MgAl2GeN4 (I-42m); HSE06; electron complexity factor (HSE06) 2.9; effective mass m* of electrons along the axis of smallest mass from the HSE06 hybrid functional 0.36 m_e; largest principal electron effective mass (HSE06) 0.64 m_e; minimum vertical separation between the two lowest conduction bands near the CBM (HSE06) 0.02 eV; assured HSE06 conduction-band complexity factor 1.9; assured electron density-of-states effective mass (HSE06) 0.69 m_e
Sc₂GeO₅ (C2/c, monoclinic); HSE06; volume 13 Å^3/atom; vs observed: volume 12.69 Å³/atom (diffraction)
PdAu3 (I4/mmm); r²SCAN; B_0 161 GPa
ZrVW (Imma); r2SCAN+rVV10; rigidity modulus 51 GPa; Young's modulus 141 GPa
Ba₃Nb₄O₁₂ (P4/mmm, tetragonal); HSE06; formation energy from the elements -2.9 eV per atom
Pb₂₇CuSn₈Te₃₆ (Pm, monoclinic); r2SCAN+rVV10; formation energy from the elements -0.4 eV per atom
Cr₂SiO₄ (Fddd, orthorhombic); HSE06; calculated E_g^dir 4.16 eV
Li₃FeO₃ (Pnma, orthorhombic); r2SCAN+U; volume 10 Å^3/atom
Ag₂BeSnTe₄ (I-42m, tetragonal), Bᵢ; r2SCAN+rVV10; change in cell volume induced by one extra boron atom -1.6 Å^3; net cell magnetic moment change ΔM for one added B atom 0.00 Bohr magnetons
LaPd₃Se₄ (Pm-3n, cubic), (110) surface plane; r²SCAN; E_surf 0.7 J m⁻²
HoFeC2 (Amm2); r²SCAN; formation energy from the elements -0.3 eV per atom
Fe₂Co₂Al (R-3m, rhombohedral), (11-20) surface plane; r²SCAN; E_surf 2.5 J m⁻²